{"formula": "Al4CoSc2Ge2", "sg": "I4/mmm", "case": "-3.6% isotropic strain within the (100) plane", "xc": "r2SCAN", "density of electronic states g(E) within roughly 0.2 eV on either side of the Fermi level [states/eV per atom]": 0.251, "total energy per atom referenced to zero strain [meV atom⁻¹]": 36.77, "⟨σ∥⟩ (tension positive) [GPa]": -10.47}
{"formula": "CaReF6", "sg": "R-3", "case": "-1.6% uniaxial strain along [0001]", "xc": "B1WC", "remark": "doubtful: the cell may not be fully relaxed", "calculated band-gap energy [eV]": 3.5}
{"formula": "L10 NiCo", "sg": "P4/mmm", "case": "optimized from a Cmmm geometry", "xc": "PBEsol", "ΔEf [eV per atom]": 0.0}
{"formula": "SnGeSi2O8", "sg": "P3", "xc": "r2SCAN", "unit-cell parameter a [Å]": 5.192, "c-axis length [Å]": 9.152, "D_calc [g/cm3]": 2.919, "mean nearest-neighbor separation [Å]": 1.648}
{"formula": "La2Sb2O4I3Br", "sg": "I4mm", "xc": "HSE06+D3", "V/N [A^3/atom]": 24}
{"formula": "CdSe (cadmium selenide)", "sg": "Fm-3m", "xc": "HSEsol", "remark": "doubtful", "calculated min. direct gap [eV]": 1.907, "observed": "CdSe (P63mc): band gap 1.7 eV (300 K)"}
{"formula": "AlZn4Sc5", "sg": "P4/mmm", "xc": "LDA", "density of electronic states g(E) within roughly 0.2 eV on either side of the Fermi level [states/eV per atom]": 0.867}
{"formula": "SnSe (tin selenide)", "sg": "P2_1/m", "case": "-1% strain applied along the [100] axis", "xc": "HISS+SOC", "remark": "doubtful", "mh* (harmonic average over directions) [m_0]": 0.148, "observed": "unstrained SnSe (orthorhombic Pnma (layered, black-phosphorus-like)): hole mass 0.2 m_e (Shubnikov-de Haas oscillations)"}
{"formula": "Ir2V3", "sg": "P4/mmm", "xc": "PBEsol", "ΔEf [eV per atom]": -0.4}
{"formula": "CH4N2S", "sg": "P21/c", "case": "at 4 GPa", "xc": "r2SCAN+D4", "remark": "doubtful", "mh* (harmonic average over directions) [m_0]": 1.938}
{"formula": "Ba4Sb2S", "sg": "I4/mmm", "xc": "AK13", "mh* (harmonic average over directions) [m_0]": 1.200}
{"formula": "InK4BrCl4", "sg": "Cm", "case": "+2.4% (001) biaxial strain, out-of-plane dimension fixed", "xc": "PBEsol", "remark": "doubtful", "CBM effective mass [m_0]": 0.65}